{"formula": "Ti2AlB2", "sg": "P-6m2", "xc": "PBEsol", "αK_T (PBEsol, 300 K) [MPa/K]": 3.04}
{"formula": "SrBi2O3(TeO3)", "sg": "Cmc21", "xc": "r2SCAN", "hydrostatic piezoelectric charge coefficient [pC/N]": 1.7, "minimum principal piezoelectric strain coefficient for a field along the polar axis [pC/N]": -4.5, "max. piezoelectric shear coefficient d_shear [pC/N]": 17.3, "maximum thickness-shear mode (TSM) coupling k² [%]": 3.8}
{"formula": "Ni3FeO4", "sg": "C2/m", "xc": "r²SCAN+U", "total magnetic moment per atom [μ_B/atom]": 0.00}
{"formula": "Hg2SnS4", "sg": "I-4", "xc": "r2SCAN", "density ρ [g/cm3]": 5.95, "energy above the lowest-energy combination of other phases [meV/atom]": 43, "cohesive energy of the solid [eV/atom]": 2.59}
{"formula": "MgHg2Cd2Te5", "sg": "I-4m2", "xc": "r²SCAN, of the electrons alone", "refractive index n": 2.980, "birefringence": 0.139}
{"formula": "Pd4SiP", "sg": "P4/mmm", "case": "wavelength: 532, thickness: 10", "xc": "PBEsol", "minimum ħω_p over polarizations [eV]": 5.47, "reflectance at 532 nm [%]": 50, "Q_LSP (−ε′/ε″) at 532 nm": 0.39, "CIELAB L*": 77, "redness (a*)": 0.00, "colour coordinate b*": 17}
{"formula": "TlAgBe2Te4", "sg": "I-4", "xc": "HSE06", "computed band gap [eV]": 0.71}
{"formula": "Ba2HgO3", "sg": "R-3m", "xc": "r²SCAN+rVV10", "total magnetic moment per atom [μ_B/atom]": 0.00}
{"formula": "Pb2GeS4", "sg": "C2/c", "xc": "r2SCAN", "formation energy [eV/atom]": -0.51}
{"formula": "LaCu4AuP2", "sg": "P4/mmm", "xc": "r2SCAN", "formation energy [eV/atom]": -0.44}
{"formula": "In2HfCl6", "sg": "Fm-3m", "case": "temperature: 600, doping: 21", "xc": "scattering in proportion to the density of states in r²SCAN", "Seebeck coefficient α with DOS-proportional scattering at an n-type doping level of 10²¹ cm⁻³ and 600 K [μV/K]": -172, "thermopower at 600 K for hole doping of 10²¹ cm⁻³ in the DOS scattering model [μV/K]": 49}
{"formula": "CdCrO4", "sg": "Cmcm", "xc": "G0W0 with spin-orbit coupling", "computed band gap [eV]": 4.14}
{"formula": "Li2GePo3", "sg": "Cmc21", "xc": "HSE06", "cell volume per atom [A^3/atom]": 33.6}
{"formula": "Y2BiIn3O9", "sg": "P63cm", "xc": "r2SCAN", "computed smallest direct gap [eV]": 2.34}
{"formula": "CaYAl4", "sg": "F-43m", "xc": "r2SCAN", "cell volume per atom [A^3/atom]": 20.6}
{"formula": "Th2PbBiPo2", "sg": "P-4m2", "xc": "r²SCAN+rVV10", "density ρ [g/cm3]": 11.17, "energy above the lowest-energy combination of other phases [meV/atom]": -7, "cohesive energy of the solid [eV/atom]": 4.76, "electronic density of states at the Fermi level N(E_F) [per eV per atom]": 0.33}
{"formula": "K3V(O2)4", "sg": "I-42m", "expt.": "highest zone-centre phonon = 888 cm⁻¹ (powder, room-temperature Raman)", "xc": "r²SCAN+rVV10", "remark": "without LO-TO splitting", "top zone-centre optical mode [cm⁻¹]": 966}
{"formula": "NaZn2GaTe4", "sg": "I-42m", "xc": "DD-RSH-CAM with spin-orbit coupling", "computed excess of the smallest direct bandgap over the fundamental bandgap at the DD-RSH-CAM level [eV]": 0.00}
{"formula": "LiSbSi2O6", "sg": "C2/c", "xc": "r2SCAN", "cell volume per atom [A^3/atom]": 12.7}
{"formula": "CaCl2-type PtO2", "xc": "rev-vdW-DF2", "cell volume per atom [A^3/atom]": 10.9}
{"formula": "Lu2ON", "sg": "R-3m", "xc": "r2SCAN", "formation energy [eV/atom]": -2.58}
{"formula": "Sc2CuBe3", "sg": "R-3m", "xc": "r2SCAN", "density ρ [g/cm3]": 3.76, "energy above the lowest-energy combination of other phases [meV/atom]": 60, "cohesive energy of the solid [eV/atom]": 4.05, "electronic density of states at the Fermi level N(E_F) [per eV per atom]": 0.34}
{"formula": "AlOCl", "sg": "Pmmn", "xc": "r²SCAN+D4", "computed band gap [eV]": 6.71}
{"formula": "KAuI2", "sg": "I-42m", "xc": "r²SCAN+rVV10", "density ρ [g/cm3]": 5.37, "energy above the lowest-energy combination of other phases [meV/atom]": 42, "cohesive energy of the solid [eV/atom]": 2.75}
{"formula": "Y2GeB2", "sg": "Cmmm", "xc": "r2SCAN", "density ρ [g/cm3]": 5.35, "energy above the lowest-energy combination of other phases [meV/atom]": 219, "cohesive energy of the solid [eV/atom]": 5.51, "electronic density of states at the Fermi level N(E_F) [per eV per atom]": 0.46}
{"formula": "K2Na3(CN2)2(N3)", "sg": "C2/m", "xc": "r2SCAN", "static ε_r": 9.3}
{"formula": "YOS", "sg": "I4/mmm", "xc": "HSE06", "computed band gap [eV]": 3.11}
{"formula": "BaTeO3", "sg": "R3m", "xc": "G0W0 from r²SCAN (with r²SCAN's spin-orbit coupling added)", "computed lowest direct G₀W₀ quasiparticle gap including SOC [eV]": 3.36, "computed offset of the smallest direct gap above the band gap in G0W0 with SOC [eV]": 0.04}
{"formula": "In6WO12", "sg": "R-3", "case": "temperature: 300", "xc": "Boltzmann equation in PET-MAD, on a structure that the potential relaxed and DFT didn't", "lattice contribution to the thermal conductivity at 300 K, maximum over all directions (Boltzmann transport, machine-learnt potential) [W/mK]": 3.80, "Boltzmann-transport lattice thermal conductivity κ_l along the poorest-conducting direction at 300 K from a machine-learned force field [W/mK]": 2.48, "κ_ph anisotropy ratio (max/min, 300 K, MLFF + BTE)": 1.53, "avg. phonon linewidth/frequency (300 K, BTE, ML potential) [%]": 3.9, "4-phonon scattering normalised by total scattering for heat-transporting modes at 300 K (phonon Boltzmann equation, MLFF) [%]": 7, "phonon mean free path at which the normalized cumulative κ_L reaches 0.5 (BTE with an MLFF, T = 300 K) [nm]": 16.3}
{"formula": "ReGaAl2", "sg": "P42/mnm", "xc": "r2SCAN", "formation energy [eV/atom]": -0.15}
{"formula": "Ba3Ni4P4H2", "sg": "I4/mmm", "xc": "r2SCAN", "root mean square Fermi velocity [10⁵ m/s]": 3.43, "intermediate-to-minimum plasma frequency ratio": 3.0}
{"formula": "Pd5HgSe", "sg": "P4/mmm", "xc": "r2SCAN", "computed band gap [eV]": 0.00}